First-principles data

| Crystal | Symmetry | Case | Method | Remark | Result | expt. |
|---|---|---|---|---|---|---|
| ScAuZnAl | - | (110)-cut slab, approximately 9 Å thick | HISS+SOC | - | D(E) averaged from about 0.2 eV below to about 0.2 eV above E$_F$ 0.311 states/eV per atom | - |
| PtSe$_2$ | R-3m | Bi-for-Pt substitution, 1/8 substitution | r²SCAN+rVV10+SOC | doubtful: it includes the strain energy of another functional's geometry | substitution energy E$_{sub}$ 1.49 eV | - |
| Ru$_3$Ir (11-20) | P-6m2 | 8.1 Å slab | OFR2 | doubtful: it includes the strain energy of another functional's geometry | E$_{surf}$ 3.69 J/m2 | - |
| Cd2InSbO6 | R3 | neutral O interstitial, 30-atom cell, from the pure elements | DFT-r2SCAN | - | defect formation energy 1.76 eV | - |
| Y3Sb2Te | P-3m1 | (10-10) surface, 11.2 Å film | DFT-r2SCAN | - | ⟨d$_{NN}$⟩ 2.977 angstrom; slab thickness between the outermost nuclei 10.29 angstrom; minimum interatomic distance 2.867 angstrom | - |
| NaLiMn$_2$Cl$_6$ | R3 | - | r²SCAN+rVV10 | - | Voigt–Reuss–Hill shear modulus 14.85 GPa; polycrystalline Young's modulus (Hill) 39.07 GPa; maximum zone-centre vibrational frequency of the computational cell 260.9 cm⁻¹; max. atomic spin moment m$_s$ 4.564 Bohr magnetons; orbital moment m$_{orb}$ of the most strongly magnetic element 0.001 Bohr magnetons; mixing energy relative to NaMnCl$_3$ and LiMnCl$_3$ in the R-3 structure 4.224 meV/atom | - |
| NiAg$_8$ | I4/mmm | neutral O interstitial, 27-atom simulation cell | DFT-PBEsol | - | D(E) averaged from about 0.4 eV below to about 0.4 eV above E$_F$ 0.419 states/eV per atom; spin polarisation near the Fermi level -1.47 %; total spin moment per cell 0.181 Bohr magnetons; max. atomic spin moment m$_s$ 0.127 Bohr magnetons | - |
| Ir$_4$Cu (101) | I4/m | 6.4 Å slab | DFT-HSE06 | - | work function φ 4.79 eV | - |
| InGa3P3As | R3m | (11-20) surface, 9.9 Å film | DFT-PBEsol | - | ionization potential (IP) 5.14 eV | - |
| Bi$_2$Ti$_2$O$_7$ (110) | C2/m | 16.7 Å slab | DFT-r2SCAN | - | electron affinity 3.44 eV | - |
| SrIrRhO$_6$ | P312 | - | DFT (LDA) | doubtful: it includes the strain energy of another functional's geometry | mixing energy relative to SrIr$_2$O$_6$ and SrRh$_2$O$_6$ in the P-31m structure -31.23 meV/atom | - |
| BaCu4Se3 | Cmcm | Cl substituting for Se (6-fold site), 1 in 12 | N12 | doubtful: it includes the strain energy of another functional's geometry | substitution energy E$_{sub}$ 0.61 eV | - |
| HfGe$_2$BiO$_8$ | - | (100)-cut slab, approximately 10 Å thick | DFT-PBEsol | - | theoretical E$_{gap}$ 0.00 eV | - |
| FeNi$_5$ (110) | P4/mmm | 10.4 Å slab | DFT-HSE06 | doubtful: the cells may be in different spin or electronic states, so their differences needn't come from the stated change | D(E) averaged from about 0.2 eV below to about 0.2 eV above E$_F$ 0.270 states/eV per atom; spin polarisation near the Fermi level 4.53 % | - |
| HfSeTe | I-4m2 | As-for-Se substitution, 1/8 substitution | DFT-HSE06 | doubtful: the cell isn't fully relaxed | theoretical energy gap between occupied and unoccupied states 0.000 eV | - |
| Pt2PdB | Cmcm | - | DFT-PBEsol | - | D(E) averaged from about 0.2 eV below to about 0.2 eV above E$_F$ 0.482 states/eV per atom | - |
| RbAgO$_2$ (100) | C2/c | 13.1 Å slab | DFT-r2SCAN | - | ionization potential (IP) 5.03 eV | - |
| SrMnF$_5$ | C2/c | S-for-F substitution (site 1 of 3), 1/20 substitution | DFT-r2SCAN | not the ground state | substitution energy E$_{sub}$ 4.18 eV | - |
| LiMnF$_4$ (010) | P2$_1$/c | 9.3 Å slab | DFT-r2SCAN | - | max. atomic spin moment m$_s$ 3.433 Bohr magnetons | - |
| Mg$_3$Y$_3$AuCu$_2$ | P-62m | - | PET-OMAD-S (machine-learned potential) | - | lowest q = 0 optical phonon frequency ν$_{opt}$ (minus sign if imaginary) 83.15 cm⁻¹ | - |
| monoclinic TiO | - | - | DFT-PBEsol | - | V/N 10.5 Å³ per atom | volume 10.80 Å³/atom (diffraction) |
| Sc$_6$SeS$_5$ | C2/m | - | DFT-PBEsol | without LO-TO splitting | highest optical phonon frequency at Γ 372 cm⁻¹ | - |
| Co$_3$Cu$_4$ (100) | I4mm | 6.2 Å slab | DFT-PBEsol | - | E$_{surf}$ 2.29 J/m2 | - |
| glaserite-type K$_3$YV$_2$O$_8$ | - | Cl-for-O substitution (2-fold site), with 4.17% chlorine | GW (G0W0@HSE06) | doubtful | theoretical largest energy gap near the Fermi level 4.037 eV | - |